Simulation summary

Calculations on FeCo8 (I4/mmm) with r2SCAN meta-GGA yield a compression modulus of 205 GPa.
Calculations on BaGa3Sn (I4mm) with r2SCAN+rVV10 yield a compression modulus of 52 GPa.
With r2SCAN+rVV10, we obtain for BaPd2Ga (Pmmn) a compression modulus of 60 GPa.
Calculations on Sr9Pb3O2 (P-3m1) with r2SCAN meta-GGA yield a compression modulus of 36 GPa.
With r2SCAN+rVV10, we obtain for Mg3Te2Se (Cmc2_1) a compression modulus of 42 GPa.
With r2SCAN meta-GGA, we obtain for Sr2IrO3 (Immm) a compression modulus of 121 GPa.
With r2SCAN meta-GGA, we obtain for Ba4In2Te2Se5 (Imm2) a compression modulus of 24 GPa.
With r2SCAN meta-GGA, we obtain for ZrMoAl (Amm2) a compression modulus of 152 GPa.
Calculations on GdMnSi (P4/nmm) with r2SCAN meta-GGA yield a compression modulus of 79 GPa.
Calculations on PrGaTe2 (P21/m) with r2SCAN meta-GGA yield a compression modulus of 49 GPa.
Calculations on ZnSb2 (I4_122) with r2SCAN+rVV10 yield a compression modulus of 42 GPa.
With r2SCAN meta-GGA, we obtain for Au2Ta4O11 (Cc) a compression modulus of 156 GPa.
With r2SCAN+rVV10, we obtain for magnesium zirconate (R-3) a compression modulus of 159 GPa.
Calculations on InTi3N2 (P6_3/mmc) with r2SCAN meta-GGA yield a compression modulus of 179 GPa.
With r2SCAN meta-GGA, we obtain for Rb4Hf5O12 (P-3m1) a compression modulus of 144 GPa.
Calculations on Cr5B3 (I4/mcm) with r2SCAN meta-GGA yield a compression modulus of 311 GPa.
Calculations on NdVO3 (P2_1/m) with r2SCAN+U yield a compression modulus of 186 GPa.
Calculations on ScZrN (P-6m2) with r2SCAN meta-GGA yield a compression modulus of 124 GPa.
With r2SCAN meta-GGA, we obtain for Ta6C3N (R3) a compression modulus of 302 GPa.
Calculations on PbMn2O6 (P-31m) with r2SCAN meta-GGA yield a compression modulus of 183 GPa.
With r2SCAN+rVV10, we obtain for wurtzite lanthanum nitride (P6_3mc) a compression modulus of 92 GPa. When LaN (Fm-3m) is measured, the bulk modulus is 135.5 GPa (powder, high-pressure XRD).
Calculations on Mn3Os13 (Amm2) with r2SCAN meta-GGA yield a compression modulus of 325 GPa.
With r2SCAN meta-GGA, we obtain for Cu5Sn2Te7 (C2) a compression modulus of 54 GPa.
Calculations on Fe2CoSn3 (Cmmm) with r2SCAN meta-GGA yield a compression modulus of 94 GPa.
With r2SCAN meta-GGA, we obtain for Cu2MgSiSeS3 (Pmn2_1) a compression modulus of 76 GPa.
With r2SCAN+rVV10, we obtain for CsLaTe2 (R-3m) a compression modulus of 28 GPa.
Calculations on rutile (titania) with r2SCAN meta-GGA yield a compression modulus of 235 GPa. As measured, it has a bulk modulus of 210 GPa (rutile, 298 K).
With r2SCAN meta-GGA, we obtain for V6C5 (P3112) a compression modulus of 250 GPa.
Calculations on ScZr4N (C2/c) with r2SCAN meta-GGA yield a compression modulus of 104 GPa.
Calculations on W2SbAs3O12 (Pm) with r2SCAN meta-GGA yield a compression modulus of 62 GPa.
Calculations on Ca2Pd2Bi (Immm) with r2SCAN meta-GGA yield a compression modulus of 66 GPa.
Calculations on MgAl5O8 (F-43m) with r2SCAN meta-GGA yield a compression modulus of 194 GPa.